DFT results

compound & symmetry & case & method & remark & result & measured \\
\hline
SnPbSTe & R3m & (11-20) surface plane, 8.8 Å film & HSE06@PBE & - & electron affinity χ 3.4 eV & - \\
AlIn2Sb2As & P3m1 & (11-20) surface plane, 4.4 Å film & PBEsol & - & computed direct gap Eg,dir 1.461 eV & - \\
Nb2ZrHfO8 & P422 & point defect V_Nb^0, 24-atom cell, from the pure elements & PBE & - & formation energy 2.3 eV & - \\
Sc2GaInO6 & Cm & - & PBE & - & avg. distance from Sc to its 4 NNs 2.080 Å & - \\
AlWTiC & P-3m1 & - & MS2 & - & density of states N(E) averaged over approximately EF ± 0.4 eV 0.348 states/eV per atom & - \\
Al6NiCoRu4 & Cmmm & - & PBEsol & doubtful & density of states N(E) averaged over approximately EF ± 0.4 eV 0.517 states/eV per atom; spin polarization ratio near the Fermi energy -8.86 % & - \\
ZnGaInO4 & R3m & (11-20) surface plane, 6.7 Å film & HSE06+D3(BJ)-ATM & - & computed band gap Eg 3.0 eV & bulk ZnGaInO4 (R-3m): band gap = 3.27 eV (powder, optical gap) \\
cubic ZrOS & - & (0 0 1) surface plane, 11.5 Å film & PBE & - & valence band maximum below the vacuum level 4.9 eV & - \\
Ga3InSe2S2 & P3m1 & - & PBEsol+D3(BJ) & - & conduction-band effective mass 0.13 m₀ & - \\
GaInAsP & P3m1 & (11-20) surface plane, 8.3 Å film & PBEsol & - & computed band gap Eg 1.4 eV & - \\
Al5N2P2As & R3m & point defect V_N^0 (site 1 of 2), 30-atom cell & PBEsol & - & density of states N(E) averaged over approximately EF ± 0.4 eV 0.135 states/eV per atom & - \\
MnCo2Ti & Fm-3m & - & r2SCAN & doubtful & magnetic moment per atom 1.2 μ_B/atom & - \\